## Ti4Ni3 [P6/mmm]
r2SCAN+rVV10 results
ΔE$_{f}$: -0.33 eV per atom

## WMoCr$_{2}$C$_{2}$ [No. 6]
SevenNet-l3i5 (machine-learned potential) results
ΔE$_{f}$: -0.11 eV per atom

## La$_{2}$Bi$_{2}$O$_{4}$I$_{3}$Br [No. 107]
r2SCAN+D3(BJ) results
ΔE$_{f}$: -2.26 eV per atom

## MgCu$_{2}$SiSSe$_{3}$ [No. 1], ordered, space group P1, 50% unlike pairs
r2SCAN results
ΔE$_{f}$: -0.68 eV per atom

## niobium phosphide (NbP) [No. 62]
LDA results
remark: doubtful: it includes the strain energy of another functional's geometry
ΔE$_{f}$: -0.83 eV per atom

## MgZnMo$_{2}$O$_{8}$ [No. 3]
PBEsol results
ΔE$_{f}$: -2.14 eV per atom

## NaLi2Rh3Se6 [R-3]
MACE-MPA-0+D3(BJ) (machine-learned potential) results
ΔE$_{f}$: -0.73 eV per atom

## ScCsMo$_{2}$O$_{8}$ [No. 164]
GAM results
ΔE$_{f}$: -2.16 eV per atom

## YAgAl [P-62m]
PET-OMat-S (machine-learned potential) results
ΔE$_{f}$: -0.44 eV per atom

## YPdGeSi [No. 63]
PBEsol results
ΔE$_{f}$: -0.86 eV per atom

## D022 vanadium trialuminide
PBEsol results
ΔE$_{f}$: -0.29 eV per atom
expt.: formation enthalpy -111 kJ/mol, or -0.288 eV per atom (at 298 K, by calorimetry)

## PdPtCoTe$_{6}$ [No. 149]
r2SCAN results
remark: doubtful: it includes the strain energy of another functional's geometry
ΔE$_{f}$: -0.32 eV per atom

## Mg3Al2O6 [R3m]
LDA results
remark: doubtful: it includes the strain energy of another functional's geometry
ΔE$_{f}$: -2.94 eV per atom

## Sc$_{3}$Au$_{2}$Zn$_{2}$Ge$_{2}$ [No. 8]
PBEsol results
ΔE$_{f}$: -0.67 eV per atom

## Ca$_{3}$STe$_{2}$ [No. 164]
LDA results
ΔE$_{f}$: -1.92 eV per atom

## TiRu$_{3}$CN$_{3}$ [No. 156]
MACE-MPA-0 (machine-learned potential) results
ΔE$_{f}$: 0.03 eV per atom